Computed values

CeCuAl (space group P-62m), (10-10) surface, 5.9 Å film | PBEsol | total magnetic moment per atom: 0.31 μ_B/atom
NiAs-type TiSe | SevenNet-0 (machine-learned potential) | volume per atom: 17.3 Å3/atom [observed: volume = 17.06 Å³/atom (diffraction)]
Zr5TiN6 (space group C2/m, no. 12), Nb dopant on a Zr site (site 1 of 3), site fraction 1/15 | PBEsol | N(E) within ~0.4 eV of EF: 0.374 states/eV per atom
B20 NiSi (space group P213), Al substituting for Si, 1 in 16 | r2SCAN | energy of substitution: -1.10 eV
CaNbO3 (space group R3c) | PBEsol | elastic tensor component C33: 158.9 GPa | elastic tensor component C44: 78.95 GPa | Voigt-Reuss-Hill Poisson ratio ν_VRH: 0.334 | polycrystalline longitudinal elastic wave velocity vl: 7.130 km s⁻¹ | isotropic aggregate VS: 3.560 km s⁻¹ | θD from elastic constants: 515.4 K
Mn2Co8Al3In3 (space group Pm, no. 6) | HISS | total magnetic moment per atom: 1.23 μ_B/atom
Rb2AuCuTe2, (100) slab, approximately 8 Å thick, indexed in the ordered unit cell, with K on the outermost Rb sites | HSE06+BSE | lowest direct exciton binding energy: 0.980 eV | optical gap (lowest bright exciton): 1.188 eV
Heusler MnRu2Ga (space group Fm-3m), (110) surface, 4.2 Å film | PBEsol (remark: not the ground state) | total magnetic moment per atom: 0.50 μ_B/atom